Formula & Symmetry & Case & measured & Theory & Remark & Result \\
\hline
tetragonal BTO & P4mm & -1.2% isotropic strain within the (001) plane & unstrained BaTiO3 (tetragonal, P4mm): smallest direct gap = 3.05 eV (single crystal, 298 K, from k^2 extrapolation, optical absorption edge) & HSE03 & - & theoretical minimum direct energy gap 3.694 eV \\
Hf3ZrO8 & Amm2 & +0.8% biaxial strain in the (001) plane & - & HSE06@PBE & - & theoretical minimum direct energy gap 6.379 eV \\
ordered Sn0.375Si0.125Ge0.5 & P-43m & - & - & PET-OMat-S (machine-learned potential) & - & isotropic shear modulus μ (Hill approximation) 30.34 GPa; modulus of elasticity (Hill average) 75.82 GPa; c11 78.64 GPa; c12 36.34 GPa; c44 38.64 GPa \\
ordered Ge0.5Si0.5O2 & Cmmm & - & - & DFT-PBE & - & lowest zone-center optical phonon frequency (negative if imaginary) 178.6 cm^-1 \\
ordered GeS0.75Se0.25 & - & 2D sheet & - & DFT (LDA) & - & VBM depth below vacuum 4.83 eV \\
Mn2 Se4 Zn1 & Fd-3m & under uniaxial strain of +1% in the [001] direction & - & PW91 & - & electronic density of states near the Fermi level (within about 0.4 eV) 0.412 states/eV per atom; near-EF spin polarization 61.50 %; highest spin magnetic moment among all atomic sites 3.762 μ_B \\
15R-zinc sulphide & - & - & volume = 19.85 Å³/atom (15-layer polytype, diffraction) & PET-OMat-S+D3(BJ) (machine-learned potential) & - & average volume per atom 19.5 Å^3/atom \\
wurtzite ZnSe & P63mc & +1.2% biaxial strain in the (10-10) plane & - & PET-OMAD-S (machine-learned potential) & - & lowest zone-center optical phonon frequency (negative if imaginary) 53.44 cm^-1 \\
Ag2 Mg3 S4 & P-43m & - & - & DFT-PBEsol & - & me* 0.14 m_e \\
Cr1 Hf2 Mo1 N4 & P4mm & - & - & DFT-PBE & not the ground state & net spin moment 0.40 μB/atom \\
ordered Y3Sc0.5In0.5N4 & C2/m & +5.4% shear, axes [001] and [010] & - & DFT-PBE & - & strain energy Es 14.23 meV atom⁻¹; τ_shear 5.965 GPa \\
LaB6 & Pm-3m & at 4 GPa & - & DFT (LDA) & - & electronic density of states near the Fermi level (within about 0.2 eV) 0.131 states/eV per atom \\
ordered Hg0.5Cd0.5O & R3m & fixed HgZnO2 cell & - & DFT-PBEsol & - & avg. NN distance rNN 2.048 Å; average of the 4 shortest interatomic distances from the Cd site 2.075 Å \\
CsCl-type LiAg & Pm-3m & - & - & DFT-PBEsol & doubtful & average band velocity magnitude at EF 9.955 10⁵ m/s \\
Lu1 O7 Si2 Y1 & C2 & - & - & LAK & doubtful: it includes the strain energy of another functional's geometry & heat of formation -3.56 eV per atom \\
Nb1 O8 Ta2 V1 & Cmm2 & +2% (001) biaxial strain, out-of-plane dimension fixed & - & DFT (LDA) & - & net spin moment 0.25 μB/atom \\